First-principles data

r2SCAN predicts that Co₂PdSi₂ (space group P3m1) has a magnetization M of 0.28 μB per atom.
LDA predicts that cubic perovskite thallium manganese fluoride has a magnetization M of 0.00 μB per atom.
LDA gives Fe₂MnNi₅ (space group Cmmm) a magnetization M of 1.31 μB per atom.
LDA predicts that Co₄HfIn₄Pd₄Zr₃ (space group P4̄3m) has a magnetization M of 0.17 μB per atom.
mBEEF gives Mn3Pt (space group P-4m2) (+1.6% uniaxial strain along [100]) a magnetization M of 0.00 μB per atom.
vdW-DF-cx predicts that face-centered cubic nickel has a magnetization M of 0.62 μB per atom. As measured, Ni (Fm-3m) has a saturation moment per atom of 0.606 μB (fcc, 0 K).
r2SCAN predicts that hexagonal FeGeMn has a magnetization M of 1.96 μB per atom.
r2SCAN gives rutile VO2 (space group P42/mnm) (+0.75% shear strain between [110] and [001]) a magnetization M of 0.33 μB per atom.
PBEsol gives CoF₂ (cobalt(II) fluoride) (space group Pa3̄) (spin-parallel state) a magnetization M of 1.00 μB per atom.
PBEsol gives AlCoPtRh (space group Pmmm) (spin-parallel state) (remark: doubtful) a magnetization M of 0.26 μB per atom.
PBEsol+SOC gives Ir₂MnZn (space group Fm3̄m) (remark: not the ground state) a magnetization M of 0.77 μB per atom.
HSE06 gives MnPd₉Ta₂ (space group P4/mmm) a magnetization M of 0.42 μB per atom.
LDA gives CoIr₂Zn (space group C2/m) (120° spin-spiral state) a magnetization M of 0.00 μB per atom.
MGGAC predicts that I₆LiOs (space group R3̄m) (at a pressure of 1 GPa) (remark: doubtful: the cells may be in different spin or electronic states, so their differences needn't come from the stated change) has a magnetization M of 0.38 μB per atom.
r2SCAN gives BaMnO₆SrZr (space group F4̄3m) (up-up-down spin configuration) a magnetization M of 0.10 μB per atom.
PBEsol predicts that EuNiSn₃ (space group I4mm) (under biaxial strain of +0.8% in the (001) plane) has a magnetization M of 1.38 μB per atom.
r2SCAN predicts that AsTeU (space group P4/nmm) has a magnetization M of 0.85 μB per atom. In experiments on AsTeU (I4/mmm), the saturation moment per atom is 0.43 μB (magnetization).
PBEsol predicts that Hf₂S₂Se₄V (space group P3̄m1) (uniaxially strained by +1.6% along [0001], zero transverse strain) has a magnetization M of 0.12 μB per atom.
r2SCAN predicts that C38-type manganese aluminum germanide (under biaxial strain of -0.75% in the (001) plane) has a magnetization M of 0.72 μB per atom. Experiment gives unstrained MnAlGe (Cu2Sb type, P4/nmm) a saturation moment per atom of 0.567 μB (spontaneous moment).
HSE06 predicts that C₂CdFeO₆ (space group R3̄) (AFM, alternating (101̄1) planes) has a magnetization M of 0.00 μB per atom.
r2SCAN predicts that Co₁₀NbW (space group P312) has a magnetization M of 1.16 μB per atom.
SCAN gives AlCo₄Ni₃ (space group P4/mmm) (in the Ti₃Co₄Al lattice) a magnetization M of 1.19 μB per atom.
r2SCAN gives Au₂Ti (space group I4/mmm) (sheared by +3.6% between the [100] and [001] axes) a magnetization M of 0.18 μB per atom.
r2SCAN gives Al₃Co₆Hf₂Mo (space group P4/mmm) (under biaxial strain of +3.6% in the (001) plane) a magnetization M of 0.46 μB per atom.